Simulation summary

- CsCl-type PuTe: r²SCAN+rVV10 volume 27.6 Å³ per atom [measured: PuTe (Fm-3m): volume = 29.55 Å³/atom (diffraction)]